First-principles data

[PET-OMAD-S (machine-learned potential)] lanthanum copper rhodium germanide (LaCuRhGe2) in #119 (remark: without LO-TO splitting): highest phonon wavenumber at q = 0 (without LO–TO splitting) = 223 1/cm
[SevenNet-l3i5 (machine-learned potential)] MnPd10 in C2/m: VRH shear modulus G = 56.91 GPa, Hill-averaged Young's modulus = 151.4 GPa, polycrystalline Poisson's ratio ν (Hill average) = 0.330, longitudinal acoustic velocity (polycrystalline average) = 4.499 km s⁻¹, transverse wave speed c_T in a polycrystalline solid = 2.267 km s⁻¹, Debye temperature from elastic constants = 305.1 K
[HSE] Mg-Ni-Ga compound MgNi2Ga in #123, (1 1 0) surface, 6.2 Å slab (remark: doubtful: it includes the strain energy of another functional's geometry): surface energy = 1.30 J/m²
[r²SCAN] damiaoite (PtIn2), Ru substitutional on Pt, 1/8 substitution: density of states within about 0.4 eV of the Fermi energy = 0.405 states/eV per atom
[HSE] SmScGe in I4/mmm: net magnetic moment μ = 2.00 μB per atom; vs experimental value: saturation moment per atom = 0.06667 μB (approximate)
[SevenNet-0 (machine-learned potential)] Mn-Ir-Al compound MnIr3Al2 in #164, Ge substitutional on Al, 1/12 substitution: ΔE_sub = 1.27 eV
[optB86b-vdW] Bi2PoSe2 in #160, ultrathin sheet, 1L (remark: doubtful: it includes the strain energy of another functional's geometry): ΔE_f = -0.24 eV per atom
[r²SCAN] Y4ZnSe3 in Pm-3m, Ni substituting for Zn, 1 in 4 (remark: doubtful: the moment doesn't fit the electron count, so bands are partly filled on this k-mesh): cell spin magnetic moment = 4.845 Bohr magnetons, largest on-site spin moment = 0.234 Bohr magnetons